Calculated properties

| Crystal | Space group | observed | Theory | Remark | Bulk modulus [GPa] |
|---|---|---|---|---|---|
| BeK2Rb2As2 | #166 | - | GGA-PBEsol | - | 16 |
| Sr2BaTe2S | #15 | - | r²SCAN | - | 37 |
| ordered NbCoSi0.5Ge0.5 | #115 | - | GGA-PBEsol | - | 204 |
| NbCa2N3 | #15 | - | SevenNet-0 (machine-learned potential) | - | 114 |
| ZnSnSb2 | I-42d | bulk modulus 52.6 GPa (polycrystal, from pulse-echo speeds of sound extrapolated to zero porosity) | GAM | - | 33 |
| SnZrS4 | #26 | - | rVV10 | - | 36 |
| ordered Al0.25In0.75N | #221 | - | SevenNet-0 (machine-learned potential) | - | 200 |
| Mn2TiCrZr2 | #63 | - | PET-OMat-S (machine-learned potential) | - | 128 |
| In2CuMn | #123 | - | HISS | doubtful: it relaxed to a cell whose proportions differ from the given one's by over 8% | 62 |
| Ga2CdGeN4 | #121 | - | GGA-PBEsol | - | 174 |
| Ru2ScCP | #63 | - | PET-OMat-S (machine-learned potential) | - | 186 |
| PtMo3SeS3Te4 | #160 | - | PET-MAD-S 1.6 (machine-learned potential) | - | 64 |
| Cu4Y3LaS4Te4 | #1 | - | r²SCAN | - | 67 |
| ordered Zr0.5Ti1.5CS | #156 | - | GGA-PBEsol | - | 190 |
| MgBaGe | #129 | - | PET-OMAD-S (machine-learned potential) | - | 32 |
| Sc6O5 | #12 | - | SevenNet-l3i5 (machine-learned potential) | - | 152 |
| Zr6N2O | #58 | - | GGA-PBEsol | - | 166 |
| ordered In0.5Ga0.25Al0.25P0.5As0.5 | #5 | - | HSE | - | 72 |
| Ag2SrGeSi | #107 | - | PET-OMat-S (machine-learned potential) | - | 63 |
| Ta4Mn | I4/m | - | MACE-MPA-0 (machine-learned potential) | - | 237 |
| Ag4Au4Pt | #139 | - | GGA-PBEsol | - | 158 |
| Fr9Bi2Sb | Immm | - | PET-MAD-S 1.6 (machine-learned potential) | doubtful: it relaxed to a cell whose proportions differ from the given one's by over 8% | 13 |
| ordered Zr0.5Ti1.5CSe | #156 | - | optPBE-vdW | - | 154 |
| Fe2V5Nb | #139 | - | MACE-MPA-0 (machine-learned potential) | - | 214 |